Computed values

tetragonal Sn2InCuP4 [I-4] was studied in DFT-PBE (remark: doubtful), where its Hill shear modulus equals 35.67 GPa, its polycrystalline Young's modulus (Hill) equals 89.82 GPa, its stiffness matrix element C11 equals 93.18 GPa, its stiffness matrix element C12 equals 46.96 GPa, its stiffness matrix element C13 equals 46.14 GPa and its stiffness matrix element C33 equals 93.97 GPa. orthorhombic Nb2CrCN2 [Immm] was studied in AM05, where its density of states N(E) averaged over approximately E_F ± 0.2 eV equals 0.489 states/eV per atom, its near-E_F spin polarization equals 6.15 % and its maximum spin magnetic moment on a single atom equals 1.978 Bohr magnetons. Within DFT-PBE, rutile SnO2 [P4_2/mnm] is found to have a theoretical direct gap E_g,dir of 0.680 eV. In the lab, it shows a band gap of 3.5 eV (n-type electrode). Within DFT-HSE06, tetradymite-type Sb2SeTe2 [R-3m] (+0.75% biaxial strain in the (0001) plane) (remark: doubtful: the step to a band edge, which was taken from another method's bands, may not hold here) is found to have a theoretical VBM–CBM gap of 0.00 eV. Measurements on unstrained Sb2SeTe2 (R-3m) find a band gap of 0.34 eV (296 K, optical transmission). Within DFT-PBE, trigonal GaInAsSb [P3m1] is found to have a ΔE_f of -0.21 eV atom⁻¹. scheelite-type LuVO4 [I41/a] was studied in DFT-PBEsol, where its V/N equals 11.2 A^3/atom. Experiment gives LuVO4 (I41/amd) a volume of 12.80 Å³/atom (298 K, diffraction). orthorhombic SnTeO4 [Cmmm] was studied in MACE-MPA-0+D3(BJ) (machine-learned potential), where its bulk modulus equals 175 GPa. Within r2SCAN+D3(BJ), monoclinic ZrHf3S5Se3 [Cm] (under biaxial strain of +0.5% in the (100) plane) is found to have a V/N of 23.8 A^3/atom. TiVGa5 [Pmc21] (-1% biaxial strain in the (010) plane) was studied in PET-OMAD-S (machine-learned potential), where its energy relative to the unstrained structure equals 2.237 meV/atom and its average in-plane stress (σ_xx + σ_yy)/2 (tensile > 0) equals -2.359 GPa. Within GFN1-xTB (tight binding), SiGe7 [P-43m] (-1% biaxial strain in the (110) plane) (remark: doubtful: the gap is so narrow that the bands may be crossed or inverted) is found to have a theoretical direct gap E_g,dir of 0.137 eV. A sheet of In2SeS was studied in DFT (LDA), where its lowest ω_opt(Γ) (< 0 if imaginary) equals 43.58 cm-1. trigonal SnHfS2Se2 [P3m1] (-2.25% strain along the [11-20] axis, no transverse cell relaxation) was studied in r2SCAN+D3(BJ) (remark: without LO-TO splitting), where its ω_max(Γ) equals 340 cm-1. cubic AlAs [Pa-3] was studied in DFT-PBEsol, where its CBM effective mass equals 0.04 m0. As measured, AlAs (zinc blende, F-43m) has an electron mass of 0.71 m_e (density-of-states). Within DFT (LDA), orthorhombic Nb2O5 [Pbam] is found to have a ΔE_f of -2.92 eV atom⁻¹. When Nb2O5 (monoclinic) is measured, the formation enthalpy is -1897 kJ/mol (298 K). Within HSE06@PBE, rhombohedral ZrHfO4 [R-3m] is found to have a theoretical VBM–CBM gap of 5.53 eV. Within CHGNet 0.3.0+D3(BJ) (machine-learned potential), trigonal Al2GaN3 [P3m1] is found to have a lowest ω_opt(Γ) (< 0 if imaginary) of 124.7 cm-1. orthorhombic PbCoLiO4 [Imma] was studied in PBE+U, where its magnetic moment per atom equals 0.00 μ_B/atom. trigonal Sc2Ge2Te5 [P-3m1] was studied in DFT-PBE, where its CBM effective mass equals 0.47 m0. Within EAM (force field), trigonal Ni3PdCo2 [P3m1] (remark: without LO-TO splitting) is found to have an ω_max(Γ) of 306 cm-1. Cu2O [Pn-3m] (+2.4% biaxial strain in the (110) plane) was studied in DFT (LDA), where its hole effective mass (harmonic mean over directions) equals 0.343 m0. In the lab, unstrained Cu2O (cuprite, Pn-3m) shows a hole mass of 0.58 m_e. Within DFT-PBE, rock-salt CdTe is found to have a V/N of 28.8 A^3/atom. In experiments on CdTe (F-43m), the volume is 34.01 Å³/atom (diffraction). tetragonal AlInSb2 [P-4m2] was studied in revPBE, where its V/N equals 33.6 A^3/atom. Within DFT-PBE, tetragonal NiZrSi2 [P4/mmm] is found to have a ΔE_f of -0.48 eV atom⁻¹. Within optB88-vdW, infinite-layer FeSrO2 (ferromagnetic (001) planes stacked antiferromagnetically) is found to have a V/N of 13.6 A^3/atom. Experimentally, FeSrO2 (P4/mmm) has a volume of 13.84 Å³/atom (diffraction). trigonal Al2PAs [P3m1] was studied in r2SCAN+D3(BJ), where its V/N equals 21.5 A^3/atom. rhombohedral TiCrCN [R3m] (under biaxial strain of +1% in the (0001) plane) was studied in DFT-PBEsol (remark: not the ground state), where its theoretical VBM–CBM gap equals 0.00 eV. Li2TaNbO6 [R3] (-1.2% biaxial strain in the (0001) plane) was studied in DFT-PBE, where its theoretical direct gap E_g,dir equals 3.635 eV. Within DFT-HSE06, sarcopside-type Ni3P2O8 [P2_1/c] is found to have a theoretical VBM–CBM gap of 4.96 eV. Experiment gives Ni3P2O8 (P21/c) a band gap of 4.74 eV (powder, diffuse reflectance). cubic Ag6MgCl8 [Fm-3m] (under biaxial strain of +1.6% in the (110) plane) was studied in PET-OMAD-S (machine-learned potential), where its V/N equals 21.6 A^3/atom. Within HSE06@PBE, rhombohedral BiLiO3 [R-3] is found to have a theoretical direct gap E_g,dir of 2.572 eV. When BiLiO3 (Pccn) is measured, the band gap is 1.63 eV. Within DFT-PBE, monoclinic NbScY2O7 [Cm] (under biaxial strain of -1.2% in the (010) plane) is found to have an energy relative to the unstrained structure of 2.455 meV/atom and an average in-plane stress (σ_xx + σ_yy)/2 (tensile > 0) of -1.956 GPa. Within vdW-DF-cx, rhombohedral Zn3Mg2O5 [R3m] (-3% strain along the [0001] axis, no transverse cell relaxation) is found to have a theoretical VBM–CBM gap of 1.38 eV. Experimentally, Zn0.6Mg0.4O (alloy, wurtzite, P63mc) has an optical gap of 4.35 eV (film, 298 K, direct-gap plot, excitonic edge, barrier layer, optical transmittance).